Simulation summary

With MACE-MPA-0 (machine-learned potential), we obtain for Zn3Sb2P4 (space group P-43m) a shear modulus (Hill average) of 7.48 GPa, a Young's modulus (Hill average) of 21.42 GPa, an elastic constant C11 of 71.29 GPa, an elastic constant C12 of 43.61 GPa, an elastic constant C44 of 4.82 GPa and a Poisson's ratio (Hill average) of 0.432. With SevenNet-0+D3(BJ) (machine-learned potential), we obtain for MgCd2HgTe4 (space group Pm) a shear modulus (Hill average) of 8.28 GPa, a Young's modulus (Hill average) of 23.16 GPa, a Poisson's ratio (Hill average) of 0.400, a longitudinal speed of sound in a polycrystal of 2.924 km/s, a transverse speed of sound in a polycrystal of 1.196 km/s and an elastic Debye temperature of 123.9 K. Calculations on YSc2InN4 (space group P2/m) with PBEsol yield a shear modulus (Hill average) of 125.2 GPa, a Young's modulus (Hill average) of 308.1 GPa, a Poisson's ratio (Hill average) of 0.230, a longitudinal speed of sound in a polycrystal of 7.785 km/s and a transverse speed of sound in a polycrystal of 4.611 km/s. Calculations on MgHgS2 (space group P-4m2) (cell parameters taken from CdHgS2) with PET-OMat-S (machine-learned potential) yield a shear modulus (Hill average) of 18.51 GPa, a Young's modulus (Hill average) of 48.02 GPa, an elastic constant C11 of 69.57 GPa, an elastic constant C12 of 17.84 GPa, an elastic constant C13 of 31.80 GPa and an elastic constant C33 of 53.42 GPa. Calculations on MgZr2N3Cl (space group P4/mmm) with PET-OMAD-S (machine-learned potential) yield a shear modulus (Hill average) of 93.13 GPa, a Young's modulus (Hill average) of 234.2 GPa, an elastic constant C11 of 380.9 GPa, an elastic constant C12 of 80.61 GPa, an elastic constant C13 of 33.42 GPa and an elastic constant C33 of 393.2 GPa. With r2SCAN, we obtain for O3-sodium cobalt oxide a shear modulus (Hill average) of 104.6 GPa, a Young's modulus (Hill average) of 257.4 GPa, an elastic constant C11 of 364.4 GPa, an elastic constant C12 of 91.00 GPa and an elastic constant C13 of 76.55 GPa. With MACE-MPA-0 (machine-learned potential), we obtain for HfNbNi6 (space group P-6m2) a shear modulus (Hill average) of 88.04 GPa, a Young's modulus (Hill average) of 231.0 GPa, an elastic constant C11 of 337.4 GPa, an elastic constant C12 of 149.7 GPa, an elastic constant C13 of 135.9 GPa and an elastic constant C33 of 327.1 GPa. With PET-MAD-S 1.6 (machine-learned potential), we obtain for In4GaAlP6 (space group Cm) a shear modulus (Hill average) of 36.24 GPa, a Young's modulus (Hill average) of 92.52 GPa, a Poisson's ratio (Hill average) of 0.277, a Vickers hardness (empirical estimate) of 5.472 GPa, a longitudinal speed of sound in a polycrystal of 5.218 km/s and a transverse speed of sound in a polycrystal of 2.900 km/s. With SevenNet-0 (machine-learned potential), we obtain for NbAsP (space group Cm) a shear modulus (Hill average) of 36.00 GPa and a Young's modulus (Hill average) of 98.14 GPa. Calculations on Li3LaPBi (space group P3m1) with PBE yield a shear modulus (Hill average) of 29.53 GPa, a Young's modulus (Hill average) of 72.58 GPa, an elastic constant C11 of 93.39 GPa, an elastic constant C12 of 18.08 GPa and an elastic constant C13 of 21.11 GPa. Calculations on Mg2Si (space group Fm-3m) with PBE yield a shear modulus (Hill average) of 45.87 GPa, a Young's modulus (Hill average) of 107.5 GPa, an elastic constant C11 of 116.7 GPa, an elastic constant C12 of 23.66 GPa and an elastic constant C44 of 45.44 GPa. In the lab, it shows a shear modulus of 47.6 GPa (single crystal, isotropic average of measured single-crystal elastic constants), a Young's modulus of 120 GPa (antifluorite), a C11 of 121 GPa, a C12 of 22 GPa (single crystal, 298 K, adiabatic) and a C44 of 46.4 GPa (sound velocities). With SevenNet-0 (machine-learned potential), we obtain for L10 iron platinum a shear modulus (Hill average) of 57.91 GPa, a Young's modulus (Hill average) of 157.1 GPa, an elastic constant C11 of 219.7 GPa, an elastic constant C12 of 159.4 GPa, an elastic constant C13 of 145.2 GPa and an elastic constant C33 of 319.1 GPa. With SevenNet-l3i5 (machine-learned potential), we obtain for MgCdZn2O4 (space group P3m1) a shear modulus (Hill average) of 34.43 GPa, a Young's modulus (Hill average) of 93.85 GPa, an elastic constant C11 of 157.5 GPa, an elastic constant C12 of 89.83 GPa, an elastic constant C13 of 86.43 GPa and an elastic constant C33 of 189.7 GPa. Calculations on LiO4I (space group I41/a) with PBE yield a shear modulus (Hill average) of 9.73 GPa, a Young's modulus (Hill average) of 23.83 GPa, an elastic constant C11 of 49.31 GPa, an elastic constant C12 of 27.28 GPa and an elastic constant C13 of 11.61 GPa. With SevenNet-l3i5 (machine-learned potential), we obtain for tricesium bismuthide (space group Fm-3m) (cell parameters taken from Rb3Bi) a shear modulus (Hill average) of 6.62 GPa, a Young's modulus (Hill average) of 16.93 GPa, an elastic constant C11 of 16.56 GPa, an elastic constant C12 of 10.82 GPa, an elastic constant C44 of 11.46 GPa and a Poisson's ratio (Hill average) of 0.278. Calculations on Ga2AlAs3 (space group Cm) with PET-OMat-S (machine-learned potential) yield a shear modulus (Hill average) of 39.48 GPa and a Young's modulus (Hill average) of 97.66 GPa. Calculations on Ga2AlPAs2 (space group Imm2) with GFN1-xTB (tight binding) yield a shear modulus (Hill average) of 32.63 GPa and a Young's modulus (Hill average) of 82.96 GPa. Calculations on ZrTiSi2 (space group Pmmm) with PET-OMat-S (machine-learned potential) yield a shear modulus (Hill average) of 34.13 GPa, a Young's modulus (Hill average) of 93.15 GPa, a Poisson's ratio (Hill average) of 0.365, a longitudinal speed of sound in a polycrystal of 5.707 km/s, a transverse speed of sound in a polycrystal of 2.634 km/s and an elastic Debye temperature of 347.2 K. With LDA, we obtain for carborundum (space group F-43m) (cell parameters taken from GeC) a shear modulus (Hill average) of 168.8 GPa, a Young's modulus (Hill average) of 357.6 GPa, an elastic constant C11 of 308.6 GPa, an elastic constant C12 of 48.36 GPa and an elastic constant C44 of 201.0 GPa. When unstrained SiC (cubic, F-43m) is measured, the C11 is 390 GPa and the C44 is 256 GPa. When unstrained SiC (β, F-43m) is measured, the shear modulus is 191 GPa, the Young's modulus is 460 GPa (single crystal, nanoindentation) and the C12 is 142 GPa (single crystal, 298 K). With MACE-MPA-0 (machine-learned potential), we obtain for HgCdC2O6 (space group R-3) a shear modulus (Hill average) of 18.59 GPa, a Young's modulus (Hill average) of 51.78 GPa, an elastic constant C11 of 141.8 GPa, an elastic constant C12 of 93.28 GPa, an elastic constant C13 of 63.79 GPa and an elastic constant C33 of 73.13 GPa. Calculations on InSb (space group F-43m) (on the lattice of GaSb) with PBEsol yield a shear modulus (Hill average) of 16.76 GPa, a Young's modulus (Hill average) of 47.60 GPa, an elastic constant C11 of 112.8 GPa, an elastic constant C12 of 92.90 GPa and an elastic constant C44 of 23.74 GPa. When unstrained InSb (zincblende, F-43m) is measured, the shear modulus is 24.2 GPa (isotropic polycrystal average) and the Young's modulus is 61.9 GPa (isotropic polycrystal average). Calculations on SiGe7 (space group P3m1) with PBEsol yield a shear modulus (Hill average) of 49.65 GPa, a Young's modulus (Hill average) of 120.8 GPa, an elastic constant C11 of 142.9 GPa, an elastic constant C12 of 40.25 GPa, an elastic constant C13 of 28.47 GPa and an elastic constant C33 of 158.0 GPa. Calculations on SrPbTi2O6 (space group Fm-3m) with PBEsol yield a shear modulus (Hill average) of 107.1 GPa, a Young's modulus (Hill average) of 270.2 GPa, an elastic constant C11 of 333.6 GPa, an elastic constant C12 of 116.1 GPa and an elastic constant C44 of 106.1 GPa. Calculations on Mo3Ni (space group Pm-3m) with PET-OMat-S (machine-learned potential) yield a shear modulus (Hill average) of 46.27 GPa, a Young's modulus (Hill average) of 129.7 GPa, an elastic constant C11 of 228.4 GPa, an elastic constant C12 of 214.0 GPa, an elastic constant C44 of 122.0 GPa and a Poisson's ratio (Hill average) of 0.401. With MACE-MPA-0 (machine-learned potential), we obtain for Co2MoVP4 (space group P-6m2) a shear modulus (Hill average) of 103.7 GPa, a Young's modulus (Hill average) of 266.4 GPa, an elastic constant C11 of 315.0 GPa, an elastic constant C12 of 164.7 GPa, an elastic constant C13 of 139.7 GPa and an elastic constant C33 of 339.0 GPa. Calculations on SrAl2HfO6 (space group P4/mmm) with SevenNet-l3i5 (machine-learned potential) yield a shear modulus (Hill average) of 115.2 GPa, a Young's modulus (Hill average) of 287.0 GPa, an elastic constant C11 of 311.6 GPa, an elastic constant C12 of 146.5 GPa, an elastic constant C13 of 106.2 GPa and an elastic constant C33 of 352.0 GPa. Calculations on Zn3Se2Te (space group P63mc) with PET-OMAD-S+D3(BJ) (machine-learned potential) yield a shear modulus (Hill average) of 25.44 GPa, a Young's modulus (Hill average) of 67.07 GPa, an elastic constant C11 of 98.18 GPa, an elastic constant C12 of 48.97 GPa, an elastic constant C13 of 34.56 GPa and an elastic constant C33 of 120.3 GPa. With MEAM (force field), we obtain for Fe3CoNi (space group R3m) a shear modulus (Hill average) of 62.83 GPa, a Young's modulus (Hill average) of 169.6 GPa, an elastic constant C11 of 291.5 GPa, an elastic constant C12 of 142.0 GPa, an elastic constant C13 of 125.6 GPa and an elastic constant C33 of 321.9 GPa. With SevenNet-l3i5 (machine-learned potential), we obtain for CoPt2NiSi4 (space group Pm) a shear modulus (Hill average) of 48.99 GPa, a Young's modulus (Hill average) of 134.3 GPa, a Poisson's ratio (Hill average) of 0.370, a longitudinal speed of sound in a polycrystal of 5.014 km/s, a transverse speed of sound in a polycrystal of 2.275 km/s and an elastic Debye temperature of 319.9 K. Calculations on Mg2CdZnO4 (space group P4/mmm) with SevenNet-l3i5 (machine-learned potential) yield a shear modulus (Hill average) of 68.09 GPa, a Young's modulus (Hill average) of 178.6 GPa, an elastic constant C11 of 234.2 GPa, an elastic constant C12 of 121.1 GPa, an elastic constant C13 of 117.6 GPa and an elastic constant C33 of 241.3 GPa. With PET-OMAD-S (machine-learned potential), we obtain for InGaAlP3 (space group P3m1) a shear modulus (Hill average) of 37.05 GPa, a Young's modulus (Hill average) of 95.41 GPa, an elastic constant C11 of 126.5 GPa, an elastic constant C12 of 55.02 GPa, an elastic constant C13 of 39.29 GPa and an elastic constant C33 of 153.9 GPa. Calculations on L12 Pt3Al (cell parameters taken from Pt3Ga) with MACE-MPA-0 (machine-learned potential) yield a shear modulus (Hill average) of 79.95 GPa, a Young's modulus (Hill average) of 213.2 GPa, an elastic constant C11 of 283.6 GPa, an elastic constant C12 of 177.8 GPa, an elastic constant C44 of 105.5 GPa and a Poisson's ratio (Hill average) of 0.333.